Calculated properties

With PBEsol, we obtain for C2Sc2Ti (space group C2/m) a power reflection coefficient at 589 nm of 43.53 %, an index of refraction n for 589 nm light of 2.823, a 589 nm extinction coefficient of 2.320, an index of refraction n for 193 nm light of 1.558 and a 193 nm extinction coefficient of 1.887.
Calculations on AgYS2O8 (space group C2/m) with PBEsol yield an E_form of -1.82 eV/atom.
With TM, we obtain for Co4MnPt (space group P2/m) (+4.5% uniaxial strain along [100]) a net magnetization of 1.72 μB/atom.
Calculations on Pd3AgCu2Au2 (space group R3m) with EAM (force field) yield a V/N of 15.1 Å^3/atom.
Calculations on CoCuSb (space group F-43m) with optPBE-vdW (remark: without LO-TO splitting) yield a highest-frequency Γ mode without LO–TO splitting of 212 cm⁻¹.
Calculations on Co6MoTi (space group P-6m2) (at 16 GPa) with LDA yield a density of states N(E) averaged over approximately E_F ± 0.2 eV of 0.868 states/eV per atom.
With TASK, we obtain for Ga2In4SSe5 (space group P3m1) a calculated bandgap energy of 1.66 eV.
With PET-OMat-S (machine-learned potential), we obtain for LN-type O3SnZn (+3.6% uniaxial strain along [1-100], other dimensions held) an energy difference ΔE with respect to the unstrained lattice of 12.68 meV atom⁻¹ and a uniaxial stress (tension positive) of 9.257 GPa.
With HSE12s, we obtain for Ti2Nb2WRu3 (space group P4/mmm) a density of states N(E) averaged over approximately E_F ± 0.4 eV of 0.522 states/eV per atom.
With HSE06, we obtain for Mn8Ta3TiW4 (space group Pm-3m) a calculated bandgap energy of 0.00 eV.
Calculations on CuAgSn (space group R-3m) with PBEsol yield a density of states N(E) averaged over approximately E_F ± 0.2 eV of 0.305 states/eV per atom.
With sX-LDA, we obtain for BCuSSe (space group Cc) (+0.8% biaxial strain in the (100) plane) a calculated minimum direct energy gap of 2.362 eV and an optical transition energy (median) of 6.319 eV.
With PBEsol+SOC, we obtain for EuRbSe2 (space group R-3m) a density of states N(E) averaged over approximately E_F ± 0.2 eV of 1.123 states/eV per atom, a largest single-site spin moment (m_max) of 6.219 Bohr magnetons and a maximum on-site orbital magnetic moment (absolute value) of 0.733 Bohr magnetons.
Calculations on Pd3Pt3Rh2 (space group C222) with PBEsol+SOC yield a V/N of 14.4 Å^3/atom.
As measured, O2Ti (phase not stated) has a density of 4.24 g/cm³ (given as specific gravity). With r2SCAN, we obtain for fluorite O2Ti a mass density of 4.789 g/cc, an average nearest-neighbor distance ⟨d_NN⟩ of 2.080 angstrom, a unit-cell edge length a of 4.803 angstrom and an average Ti-site bond length (8 nearest neighbors) of 2.080 angstrom.
Measurements on C12H10Cl2HgN2O4 (P-1) find a volume of 11.63 Å³/atom (298 K, diffraction). Calculations on C12H10Cl2HgN2O4 (space group P-1) with rVV10 yield a V/N of 11.1 Å^3/atom.
Calculations on AlC2Mo2Ti (space group P63/mmc) with MACE-MPA-0 (machine-learned potential) yield a lowest Γ-point phonon frequency excluding acoustic modes (imaginary reported as negative) of 62.68 cm⁻¹.
Calculations on Cu2In2Te3S (space group C2) (+2.4% uniaxial strain along [001], other dimensions held) with HSE06 yield an average nearest-neighbor distance ⟨d_NN⟩ of 2.507 angstrom, a smallest first-neighbour distance of indium of 2.547 angstrom and a d_max from In to its first coordination shell of 2.829 angstrom.
With PBEsol, we obtain for Sr2B2O5 (space group Immm) a unit-cell edge length a of 3.756 angstrom, a cell length b of 5.564 angstrom, a cell length c of 13.45 angstrom, a mass density of 3.271 g/cc and an average nearest-neighbor distance ⟨d_NN⟩ of 1.625 angstrom.
Calculations on Hf2LuNbO8 (space group I-4m2) with r2SCAN (remark: doubtful: two programs disagree under PBEsol) yield a CBM effective mass of 1.14 m0.
With PBEsol, we obtain for Co3Pt2Cu (space group C2/m) (-0.75% biaxial strain in the (001) plane) a V/N of 12.2 Å^3/atom.
With MACE-MPA-0 (machine-learned potential), we obtain for Al5Cu2NiPt2 (space group Cm) a lowest Γ-point phonon frequency excluding acoustic modes (imaginary reported as negative) of 80.04 cm⁻¹.
With LDA, we obtain for FeTe5 (space group Cmmm) a net magnetization of 0.26 μB/atom.
Calculations on NaO6SbSc2 (space group R3) with SevenNet-0 (machine-learned potential) (remark: without LO-TO splitting) yield a highest-frequency Γ mode without LO–TO splitting of 653 cm⁻¹.
Calculations on AlAu3O6 (space group C2/m) (+1% uniaxial strain along [010], other dimensions held) with HSE06 yield a calculated bandgap energy of 2.28 eV.
Calculations on BiNb2Ni (space group P21/m) (+1% biaxial strain in the (010) plane) with r2SCAN+SOC yield a V/N of 18.4 Å^3/atom.
Calculations on CuGaTe2 (space group Pm) (-0.8% biaxial strain in the (001) plane) with r2SCAN+D3(BJ) yield a density of states N(E) averaged over approximately E_F ± 0.2 eV of 0.027 states/eV per atom, an energy difference ΔE with respect to the unstrained lattice of 0.890 meV atom⁻¹ and a ⟨σ_∥⟩ (tension positive) of -0.650 GPa.
With HSE06, we obtain for N5Sn4 (space group C2/m) a density of states N(E) averaged over approximately E_F ± 0.2 eV of 0.158 states/eV per atom.
With evGW0@r2SCAN, we obtain for wolframite-type O4ScTa (space group P2/c) (+1.2% uniaxial strain along [010]) a calculated minimum direct energy gap of 6.406 eV.
Calculations on O8V3W (space group P2/m) with PBEsol yield a density of states N(E) averaged over approximately E_F ± 0.4 eV of 0.482 states/eV per atom, a spin polarization near E_F of 62.84 % and a largest single-site spin moment (m_max) of 1.336 Bohr magnetons.
With EAM (force field), we obtain for Ta2Mo3 (space group I4/mmm) a bulk elastic modulus of 228 GPa.
With TM, we obtain for AgCu3Mo2Nb2 (space group P4mm) (+1.6% biaxial strain in the (001) plane, other dimensions held) a density of states N(E) averaged over approximately E_F ± 0.2 eV of 0.790 states/eV per atom.